CoZrP2 in No. 129 by DFT-LDA -> density of states within about 0.2 eV of the Fermi level 0.643 states/eV per atom
Hg2CrO4 in C2/c by rev-vdW-DF2 -> formation energy -1.23 eV per atom
YSeH in No. 187, ε_[11-20] = +2.4%, uniaxial by r2SCAN+rVV10 -> energy relative to the unstrained cell 4.584 meV/atom, uniaxial stress, positive in tension 3.710 GPa
gamma2′-AuCd by PET-MAD-S 1.6 (machine-learned potential) -> volume 18.8 Å³ per atom; vs lab value: volume 18.27 Å³/atom (diffraction)